Relaxed structures from a DFT study of Ag on W's site in WSe2 (P63/mmc)

They can include metastable forms and reference structures, such as a clean host or a free molecule. Learned potentials proposed many of the starting structures, and made any amorphous part.

A periodic cell (1 Ag, 36 Se and 17 W atoms, charge -1), relaxed in r2SCAN+rVV10 with forces of up to 0.17 eV/Å left:
54
Lattice="9.9001 0 0 4.95 8.5737 0 0 0 13.1509" pbc="T T T"
Se 1.8 0.781 1.533
Se 9.831 4.031 1.546
Se 8.278 6.684 1.544
Se 8.248 0.945 1.631
Se 4.962 0.952 1.62
Se 6.593 3.807 1.628
Se 4.939 6.65 1.62
Se 11.551 6.687 1.616
Se 3.228 3.774 1.667
W 3.294 1.808 3.287
W 6.574 1.9 3.277
Ag 10.2 2.092 3.309
W 4.925 4.744 3.282
W 11.46 4.816 3.291
W 8.173 4.897 3.288
W 6.667 7.482 3.275
W 9.889 7.619 3.282
W 13.186 7.592 3.273
Se 4.977 0.954 4.946
Se 8.262 0.954 4.917
Se 3.234 3.774 4.906
Se 6.59 3.803 4.936
Se 4.938 6.658 4.933
Se 11.56 6.7 4.947
Se 1.802 0.78 5.029
Se 9.832 4.057 5.05
Se 8.271 6.694 5.021
Se 3.293 1.898 8.196
Se 6.595 1.899 8.196
Se 9.895 1.9 8.198
Se 4.939 4.757 8.201
Se 8.241 4.759 8.197
Se 11.542 4.76 8.194
Se 6.591 7.616 8.2
Se 9.894 7.62 8.202
Se 13.193 7.622 8.194
W 1.653 0.952 9.862
W 4.95 0.959 9.861
W 8.249 0.954 9.861
W 3.295 3.808 9.86
W 6.598 3.809 9.86
W 9.899 3.816 9.858
W 4.946 6.67 9.861
W 8.245 6.668 9.861
W 11.555 6.669 9.859
Se 3.293 1.898 11.527
Se 6.597 1.898 11.527
Se 9.894 1.903 11.522
Se 4.939 4.755 11.52
Se 8.242 4.757 11.52
Se 11.542 4.759 11.523
Se 6.592 7.615 11.525
Se 9.896 7.615 11.519
Se 13.192 7.62 11.526

A periodic cell (1 Ag, 36 Se and 17 W atoms, atomic moments summing to 0.7 μB), relaxed in r2SCAN+rVV10 with forces of up to 0.17 eV/Å left:
54
Lattice="9.9001 0 0 4.95 8.5737 0 0 0 13.1509" pbc="T T T"
Se 8.284 6.691 1.539
Se 1.788 0.807 1.565
Se 4.966 0.943 1.601
Se 6.599 3.808 1.628
Se 9.844 4.013 1.563
Se 4.943 6.652 1.617
Se 11.542 6.69 1.6
Se 8.238 0.936 1.661
Se 3.242 3.782 1.663
W 3.317 1.819 3.285
W 6.553 1.908 3.285
Ag 10.164 2.058 3.293
W 4.937 4.751 3.284
W 11.474 4.825 3.287
W 8.165 4.912 3.29
W 6.674 7.469 3.277
W 9.889 7.621 3.284
W 13.181 7.566 3.278
Se 8.245 0.943 4.896
Se 3.244 3.782 4.907
Se 6.595 3.809 4.946
Se 4.942 6.658 4.942
Se 1.784 0.809 4.997
Se 4.968 0.942 4.968
Se 9.846 4.03 5.021
Se 8.278 6.701 5.029
Se 11.547 6.696 4.965
Se 3.293 1.9 8.199
Se 6.595 1.901 8.198
Se 9.896 1.901 8.198
Se 4.94 4.757 8.2
Se 8.241 4.759 8.2
Se 11.543 4.76 8.196
Se 6.592 7.616 8.202
Se 9.895 7.62 8.203
Se 13.194 7.62 8.198
W 1.651 0.955 9.861
W 4.95 0.958 9.86
W 8.252 0.956 9.86
W 3.297 3.811 9.86
W 6.598 3.811 9.86
W 9.9 3.814 9.858
W 4.948 6.669 9.86
W 8.249 6.669 9.86
W 11.553 6.668 9.859
Se 3.294 1.9 11.523
Se 6.597 1.9 11.521
Se 9.895 1.904 11.521
Se 4.94 4.756 11.52
Se 8.243 4.758 11.518
Se 11.543 4.759 11.521
Se 6.592 7.615 11.519
Se 9.897 7.616 11.517
Se 13.194 7.618 11.522

A periodic cell (1 Ag, 36 Se and 17 W atoms, charge -5), relaxed in r2SCAN+rVV10 with forces of up to 0.14 eV/Å left:
54
Lattice="9.9001 0 0 4.95 8.5737 0 0 0 13.1509" pbc="T T T"
Se 1.768 0.826 1.55
Se 9.852 3.998 1.543
Se 4.96 0.934 1.555
Se 8.23 0.95 1.649
Se 6.606 3.814 1.638
Se 8.278 6.7 1.57
Se 11.548 6.705 1.568
Se 3.257 3.784 1.666
Se 4.957 6.673 1.656
W 3.38 1.817 3.291
W 6.494 1.871 3.27
Ag 10.3 2.123 3.312
W 4.937 4.75 3.285
W 8.233 4.893 3.276
W 11.511 4.874 3.287
W 6.694 7.54 3.298
W 13.132 7.547 3.29
W 9.905 7.629 3.285
Se 8.255 0.951 4.891
Se 3.257 3.791 4.91
Se 6.617 3.806 4.909
Se 4.955 6.662 4.934
Se 4.983 0.935 5.01
Se 9.851 4.001 5.034
Se 8.287 6.687 5.003
Se 11.546 6.701 5.005
Se 1.799 0.809 5.054
Se 3.305 1.905 8.184
Se 6.613 1.897 8.18
Se 9.906 1.911 8.201
Se 4.958 4.767 8.191
Se 8.25 4.768 8.188
Se 11.554 4.764 8.182
Se 6.6 7.62 8.184
Se 9.907 7.626 8.198
Se 13.202 7.634 8.173
W 1.675 0.947 9.86
W 4.962 0.974 9.865
W 8.249 0.954 9.863
W 3.302 3.813 9.863
W 6.611 3.801 9.861
W 9.908 3.84 9.865
W 4.95 6.685 9.864
W 8.246 6.672 9.863
W 11.573 6.665 9.863
Se 3.302 1.906 11.543
Se 9.907 1.91 11.523
Se 4.957 4.767 11.534
Se 8.246 4.767 11.538
Se 11.555 4.766 11.543
Se 6.603 7.624 11.54
Se 9.908 7.624 11.529
Se 13.201 7.636 11.544
Se 6.612 1.9 11.555

The host's own cell (WSe2), relaxed in HSE06 with the lattice held:
{"group": "P6_3/mmc", "cell": {"a": 3.3, "c": 13.151}, "sites": [["Se", "4f", "1/3", "2/3", 0.6243], ["W", "2c", "1/3", "2/3", 0.25]]}

The host's own cell (WSe2), relaxed in DD-RSH-CAM with the lattice held:
{"group": "P6_3/mmc", "cell": {"a": 3.3, "c": 13.151}, "sites": [["Se", "4f", "1/3", "2/3", 0.6241], ["W", "2c", "1/3", "2/3", 0.25]]}
